Computed values

crystal  space group  method  atomic volume [Å3/atom]  expt.
hexagonal AuC$_{2}$SbTi$_{4}$  P-6m2  r2SCAN  14  -
orthorhombic AlHf$_{2}$NZr  Cmc2$_{1}$  PBEsol  17  -
RbK5AsBi  P-6m2  HSE06  43  -
tetragonal Al$_{3}$Ir$_{2}$Mn  P4/mmm  PBEsol  13  -
orthorhombic Pt$_{2}$SiY  Pnma  PBEsol  17  -
monoclinic SSe$_{4}$TaTeZr$_{2}$  Cm  rVV10  25  -
monoclinic BaNb$_{2}$O$_{8}$Sn  C2/m  HSE06  18  -
monoclinic Cl$_{2}$I$_{2}$In$_{2}$RbTl  P2/m  r2SCAN  40  -
W2CoNi4Cu  P4/mmm  PET-OMat-S (machine-learned potential)  12  -
rhombohedral Cd$_{3}$Se$_{2}$Te$_{3}$Zn$_{2}$  R3m  MACE-MPA-0 (machine-learned potential)  31  -
monoclinic CFeHfRu$_{2}$  C2/m  PET-OMat-S (machine-learned potential)  13  -
US2Cl2  R-3m  LDA+U  25  -
RhPt8Pd2  C2/m  PBEsol  15  -
tetragonal Nb$_{8}$Ni  I4/mmm  r2SCAN+rVV10  17  -
orthorhombic CoGeV  Pnma  PBEsol  12  -
orthorhombic AlCo$_{5}$MoTa  Amm2  r2SCAN+rVV10  12  -
cubic AgCuLaY  F-43m  PET-OMAD-S (machine-learned potential)  23  -
orthorhombic CoHf$_{3}$Nb$_{2}$Sb$_{2}$Ti  Amm2  HSE06  19  -
tetragonal AgFeO$_{4}$  I4$_{1}$/a  OFR2  11  -
trigonal Co$_{2}$Ge$_{2}$NiPd  P3m1  PBEsol  12  -
trigonal BaCa$_{2}$P$_{2}$  P-3m1  r2SCAN  31  -
Y2VIr3  R-3m  optPBE-vdW  18  -
NiS  P42/mmc  PBEsol  15  NiS (R3m): volume = 14.02 Å³/atom (diffraction)
tetragonal MgN$_{2}$Sn  I-42d  PBEsol  14  -
orthorhombic CaCuIrLa  Amm2  PET-OMat-S (machine-learned potential)  24  -
tetragonal Cd$_{2}$STe  I-42d  HSE06  30  -
teepleite (BClH$_{4}$Na$_{2}$O$_{4}$)  -  r2SCAN  10  volume = 10.64 Å³/atom (diffraction)
tetragonal Ga$_{2}$LiSc$_{2}$  P4/mbm  PET-OMAD-S (machine-learned potential)  19  -
HfZrN2  Pmmn  PET-OMat-S (machine-learned potential)  12  -
monoclinic CoCu$_{3}$NiPt  Cm  r2SCAN  12  -
Al4Co4Ni4CuAg3  Immm  PBEsol  12  -
monoclinic HgMg$_{5}$Rh  C2/m  HSE06  20  -